First-principles data

r²SCAN run on tetragonal Zn₅Ni₄Cu [P4/mmm] finished: volume = 11.7 Å³ per atom
PBEsol run on rhombohedral ditantalum boride [R3m] finished: volume = 13.8 Å³ per atom [experiment: Ta2B (I4/mcm): volume = 13.56 Å³/atom (diffraction)]
HISS run on Ni4ZnAl3 [P4/mmm] finished: density of states within about 0.2 eV of the Fermi level = 0.273 states/eV per atom
HSE06 run on hexagonal niobium(II) oxide [P-6m2] finished: energy of formation = -1.49 eV per atom [experiment: NbO (Pm-3m): formation enthalpy = -2.175 eV/atom (298 K)]
vdW-DF2 run on tetragonal CdSiN₂ [I-42d], -2.25% equibiaxial strain in (001) finished: volume = 12.4 Å³ per atom
SCAN+rVV10 run on rhombohedral V₂MoS₆ [R-3] finished: density of states within about 0.2 eV of the Fermi level = 0.549 states/eV per atom
PET-OMat-S (machine-learned potential) run on rhombohedral PtW₃Hf₂ [R-3m] finished: volume = 18.1 Å³ per atom
v2-sregTM run on A15 niobium-three-tin, +2% uniaxial strain parallel to [111] finished: density of states within about 0.2 eV of the Fermi level = 1.378 states/eV per atom
HSEsol run on LiGaSeS [I212121], +0.75% biaxial strain in the (001) plane finished: calculated smallest direct gap = 3.666 eV, energy relative to the unstrained cell = 0.324 meV/atom, mean in-plane stress, positive in tension = 0.322 GPa
HSE06+D3 run on In2TeSe [Cm], +3% uniaxial strain along [010], other dimensions held finished: mean distance to the nearest neighbour = 2.732 Å, shortest distance from In to its first shell of neighbours = 2.675 Å, longest distance from In to its first shell of neighbours = 2.862 Å
GFN1-xTB (tight binding) run on indium monophosphide, uniaxially strained by +2.4% along [110], zero transverse strain finished: energy relative to the unstrained cell = 4.970 meV/atom, uniaxial stress, positive in tension = 2.460 GPa
r²SCAN run on orthorhombic InCu₂Ca₂ [Immm] finished: density of states within about 0.2 eV of the Fermi level = 0.395 states/eV per atom, Drude plasma energy (mean over directions) = 4.320 eV, resistivity times mean free path, ρλ (mean over directions) = 18.65 10⁻¹⁶ Ω m²
r²SCAN run on orthorhombic ordered PbSe₀.₅Te₀.₅ [Pmc2₁] (remark: doubtful: it relaxed to a cell whose proportions differ from the given one's by over 8%) finished: calculated smallest direct gap = 1.385 eV [experiment: PbSe0.5Te0.5 (alloy, Fm-3m): band gap = 0.3 eV (300 K, optical gap)]
HSE06 run on rhombohedral Pb₃Mn₂Se₂Te₃ [R3m] (remark: not the ground state) finished: net moment = 1.00 μB per atom
TM run on orthorhombic ordered Zr₀.₂₅Ti₀.₇₅TaSi [Amm2] finished: calculated band gap = 0.00 eV
rVV10 run on tetragonal HgCa₂NAs [P4/mmm], cell parameters taken from Ca₂HgNSb finished: density of states within about 0.2 eV of the Fermi level = 0.343 states/eV per atom